Simulation summary

Crystal, Space group, Functional, Remark, Result, experiment
Ti3Ru2O10, P42/mnm, r²SCAN+U, -, maximum on-site magnetic moment 0.98 μB; magnetic polarization J 0.00 T; energy of the lowest non-ferromagnetic order relative to the ferromagnetic state -166 meV per magnetic atom, -
LiCr2N3, Imm2, PBEsol, -, maximum on-site magnetic moment 0.81 μB; magnetic polarization J 0.00 T; modulus of the electron spin polarization P(EF) 0.00 %; energy of the lowest non-ferromagnetic order relative to the ferromagnetic state -8 meV per magnetic atom, -
FeNi4, I4/m, r²SCAN, -, maximum on-site magnetic moment 3.09 μB; magnetic polarization J 1.26 T; modulus of the electron spin polarization P(EF) 72 %; energy of the lowest non-ferromagnetic order relative to the ferromagnetic state 70 meV per magnetic atom, "Ni0.8Fe0.2 (alloy, Fm-3m): saturation magnetisation 1 T (Brillouin light scattering)"
BaNiInO4, P21, r²SCAN+U, -, maximum on-site magnetic moment 1.91 μB; magnetic polarization J 0.00 T; energy of the lowest non-ferromagnetic order relative to the ferromagnetic state -4 meV per magnetic atom, -
Fe7CoRh6, R-3, r²SCAN, -, maximum on-site magnetic moment 3.37 μB; magnetic polarization J 1.96 T; modulus of the electron spin polarization P(EF) 79 %; energy of the lowest non-ferromagnetic order relative to the ferromagnetic state 90 meV per magnetic atom, -
CaCrAs, P4/nmm, r²SCAN, -, maximum on-site magnetic moment 3.62 μB; magnetic polarization J 0.00 T; modulus of the electron spin polarization P(EF) 0.00 %; energy of the lowest non-ferromagnetic order relative to the ferromagnetic state -535 meV per magnetic atom, -
Mg3IrO6, R3, r²SCAN, the magnetic order is undecided, maximum on-site magnetic moment 1.14 μB; magnetic polarization J 0.00 T, -
NiPd5Te, P4/mmm, r²SCAN, -, maximum on-site magnetic moment 1.38 μB; magnetic polarization J 0.00 T; modulus of the electron spin polarization P(EF) 0.00 %; energy of the lowest non-ferromagnetic order relative to the ferromagnetic state -16 meV per magnetic atom, -
Cu2IrO4, P21, r²SCAN, -, maximum on-site magnetic moment 0.57 μB; magnetic polarization J 0.00 T; modulus of the electron spin polarization P(EF) 0.00 %; energy of the lowest non-ferromagnetic order relative to the ferromagnetic state -48 meV per magnetic atom, -
BiRuO4, C2/c, HSEsol, -, maximum on-site magnetic moment 1.45 μB; magnetic polarization J 0.00 T, -
CuFe5N4, P-4m2, r²SCAN, -, maximum on-site magnetic moment 3.13 μB; magnetic polarization J 0.30 T; modulus of the electron spin polarization P(EF) 6 %; energy of the lowest non-ferromagnetic order relative to the ferromagnetic state -143 meV per magnetic atom, -
Mn2Sc2O7, Fd-3m, r²SCAN, -, maximum on-site magnetic moment 2.54 μB; magnetic polarization J 0.64 T; energy of the lowest non-ferromagnetic order relative to the ferromagnetic state 1 meV per magnetic atom, -
Zn2MnVN4, I-42m, r²SCAN, the magnetic order is undecided, maximum on-site magnetic moment 3.13 μB; magnetic polarization J 0.00 T; modulus of the electron spin polarization P(EF) 0.00 %; energy of the lowest non-ferromagnetic order relative to the ferromagnetic state -1 meV per magnetic atom, -
Sr2ZnCoO4, P21/m, r²SCAN+U, -, maximum on-site magnetic moment 2.41 μB; magnetic polarization J 0.00 T; energy of the lowest non-ferromagnetic order relative to the ferromagnetic state -75 meV per magnetic atom, -
Li3MnBiTe, R-3m, r²SCAN+rVV10, -, maximum on-site magnetic moment 4.36 μB; magnetic polarization J 0.00 T; energy of the lowest non-ferromagnetic order relative to the ferromagnetic state -70 meV per magnetic atom, -
Ca2NiPdNH, Pmmm, r²SCAN, the magnetic order is undecided, maximum on-site magnetic moment 0.47 μB; magnetic polarization J 0.07 T; modulus of the electron spin polarization P(EF) 37 %; energy of the lowest non-ferromagnetic order relative to the ferromagnetic state 3.3 meV per magnetic atom, -
BaMn3S4, Pnma, r²SCAN, -, maximum on-site magnetic moment 4.25 μB; magnetic polarization J 0.00 T; energy of the lowest non-ferromagnetic order relative to the ferromagnetic state -158 meV per magnetic atom, -
FeCoAu2, P4/nmm, r²SCAN, the magnetic order is undecided, maximum on-site magnetic moment 3.17 μB; magnetic polarization J 0.97 T; modulus of the electron spin polarization P(EF) 19 %; energy of the lowest non-ferromagnetic order relative to the ferromagnetic state 0.0 meV per magnetic atom, -
Sc2VTe5, P-3m1, r²SCAN+rVV10, -, maximum on-site magnetic moment 1.91 μB; magnetic polarization J 0.00 T; modulus of the electron spin polarization P(EF) 0.00 %; energy of the lowest non-ferromagnetic order relative to the ferromagnetic state -6 meV per magnetic atom, -
Fe2RhPdAl4, R-3m, r²SCAN+rVV10, -, maximum on-site magnetic moment 1.29 μB; magnetic polarization J 0.00 T; modulus of the electron spin polarization P(EF) 0.00 %; energy of the lowest non-ferromagnetic order relative to the ferromagnetic state -55 meV per magnetic atom, -
RaOs2O6, P-1, r²SCAN, -, maximum on-site magnetic moment 0.95 μB; magnetic polarization J 0.00 T, -
manganese(III) oxide (Mn2O3), Fdd2, r²SCAN+U, -, maximum on-site magnetic moment 3.36 μB; magnetic polarization J 1.84 T; energy of the lowest non-ferromagnetic order relative to the ferromagnetic state 13.8 meV per magnetic atom, "Mn2O3 (Pbca): ordered moment 3.5 μB (for Mn, 2 K, neutron powder diffraction)"
CaCu3MnTc3O12, R-3, r²SCAN+U, -, maximum on-site magnetic moment 2.85 μB; magnetic polarization J 0.17 T; modulus of the electron spin polarization P(EF) 100 %; energy of the lowest non-ferromagnetic order relative to the ferromagnetic state -15.4 meV per magnetic atom, -
ScTi2Mn, P4/nmm, r²SCAN, -, maximum on-site magnetic moment 3.88 μB; magnetic polarization J 0.02 T; modulus of the electron spin polarization P(EF) 61 %, -